Simulation summary

GW (G0W0@PBE) predicts that wurtzite SiGe [P63mc, hexagonal] has a theoretical band gap E_g of 0.89 eV. As measured, Si0.5Ge0.5 (alloy, amorphous) has an optical gap of 1.45 eV (film, hydrogenated a-Si,Ge:H, about 50 at.% Ge, glow discharge, Tauc plot).
GW (G0W0@PBE) predicts that zinc-blende AlAs [F-43m] (-2% uniaxial strain along [111]) has a theoretical band gap E_g of 1.89 eV. In experiments on unstrained AlAs (F-43m), the band gap is 2.16 eV (approximate).
RPBE predicts that IrPtAg2 [P4/mmm, tetragonal] has a theoretical band gap E_g of 0.00 eV.
GLLB-SC gives wurtzite zinc telluride (+2.4% uniaxial strain along [0001]) a theoretical band gap E_g of 1.94 eV. In experiments on ZnTe (P63mc), the band gap is 2.3 eV (nanostructure, micro-photoluminescence of single nanowires at room temperature).
RPBE predicts that hexagonal yttrium oxysulphide [P-3m1, trigonal] has a theoretical band gap E_g of 3.10 eV. Measurements on it find a band gap of 4.8 eV.
optB88-vdW gives NaNbS2 [P63/mmc, hexagonal] (-0.5% uniaxial strain along [0001]) a theoretical band gap E_g of 0.64 eV.
HSE06@PBE predicts that SrFBr [P4/nmm] (on the lattice of SrFCl) has a theoretical band gap E_g of 6.16 eV.
HSE06 predicts that zinc-blende CdS [F-43m] has a theoretical band gap E_g of 1.88 eV. As measured, CdS (F-43m) has a band gap of 2.4 eV (zincblende, 300 K, direct).
mBJ predicts that KLiTe [P4/nmm, tetragonal] (+2% uniaxial strain along [001], other dimensions held) has a theoretical band gap E_g of 3.91 eV.
PBEsol predicts that Ta2Si [I4/mcm] (+1% biaxial strain in the (110) plane) has a theoretical band gap E_g of 0.00 eV. As measured, unstrained Ta2Si (I4/mcm) has a band gap of 0 eV (metallic, no gap).
r2SCAN gives WSi [Pm-3m] a theoretical band gap E_g of 0.00 eV.
PBEsol predicts that AlB2-type magnesium diboride has a theoretical band gap E_g of 0.00 eV. In the lab, MgB2 (P6/mmm) shows a band gap of 0 eV (a metal, no gap).